Computed values

[HSEsol] tetragonal PbHgIn2Se4 (I422): computed E_gap = 0.00 eV
[DFT-HSE06] CaSiN2 (P41212): computed E_gap = 4.35 eV [experimental value: CaSiN2 (Pbca): optical gap 4.5 eV (at an unstated temperature, by diffuse reflectance)]
[DFT-HSE06] orthorhombic Na3YCu2Se4 (Pmma): computed E_gap = 1.62 eV
[DFT-HSE06] orthorhombic TlThF5 (Cmcm): computed E_gap = 5.90 eV
[DFT-r2SCAN] hexagonal YCo3NiCu (P-6m2): computed E_gap = 0.00 eV
[DFT-r2SCAN] orthorhombic SrMnHf2O6 (Pmc21): computed E_gap = 3.46 eV
[DD-r2SCANH with spin-orbit coupling] orthorhombic RaTiO3 (Cmcm): computed E_gap = 5.74 eV
[DFT-r2SCAN] orthorhombic Ca5Te3O14 (Cmce): computed E_gap = 2.61 eV
[r2SCAN+rVV10] triclinic Pt2SnGeTe2 (P-1): computed E_gap = 0.00 eV
[DFT-HSE06] Ba2LuTaO6 (Fm-3m): computed E_gap = 5.07 eV
[DFT-HSE06] AuPH (C2/c): computed E_gap = 3.93 eV
[DFT-HSE06] orthorhombic CaTcO3 (Pnma): computed E_gap = 2.59 eV
[r2SCAN+rVV10] NbNBr (Pmmn): computed E_gap = 0.00 eV
[DFT-HSE06] LuO(OH) (Pnma): computed E_gap = 5.58 eV
[DFT-HSE06] cubic Mg3WN4 (P-43m): computed E_gap = 3.85 eV
[DFT-HSE06] RhTe6Cl3 (R-3c): computed E_gap = 1.72 eV
[r2SCAN+D4] triclinic H7P3O5Cl2 (P1): computed E_gap = 5.03 eV
[DFT-HSE06] tetragonal LuOF (P4/nmm): computed E_gap = 6.25 eV
[DD-r2SCANH] tetragonal CaSO4 (I41/amd): computed E_gap = 10.48 eV
[DFT-PBE] RbCaI3 (Pnma): computed E_gap = 3.63 eV
[DFT-HSE06] trigonal Li4ZnS3 (P3m1): computed E_gap = 2.62 eV
[DFT-HSE06] hexagonal K2AgBi (P63/mmc): computed E_gap = 0.00 eV
[DFT-HSE06] K2Ba2OTe2 (I4/mmm): computed E_gap = 2.55 eV
[r2SCAN+rVV10] KIn3S4 (I422): computed E_gap = 1.95 eV
[DFT-HSE06] rhombohedral WMo3Se4I4 (R3m): computed E_gap = 1.82 eV
[DFT-r2SCAN] hexagonal CaF2 (P-62m), no spin: computed E_gap = 7.85 eV [experimental value: CaF2 (Fm-3m): band gap 12.0 eV]
[DFT-HSE06] cubic SrSiN2 (Fd-3m): computed E_gap = 1.28 eV [experimental value: SrSiN2 (P21/c): optical gap 4.2 eV (roughly, at an unstated temperature)]
[DFT-r2SCAN] monoclinic VSeS (P21/m): computed E_gap = 0.00 eV
[r2SCAN+rVV10] trigonal HfNCl (P3m1): computed E_gap = 3.97 eV [experimental value: HfNCl (β, R-3m): band gap 3.5 eV (indirect, approximate)]
[DFT-HSE06] monoclinic Ag2SnTe3 (Cc): computed E_gap = 0.41 eV [experimental value: Ag2SnTe3 (phase not stated): band gap 0.08 eV (electrical)]
[an optimally tuned hybrid] rhombohedral CaF2·6H2O (R-3): computed E_gap = 10.61 eV
[DFT-r2SCAN] hexagonal Ba2La3As4 (P63/mcm): computed E_gap = 0.00 eV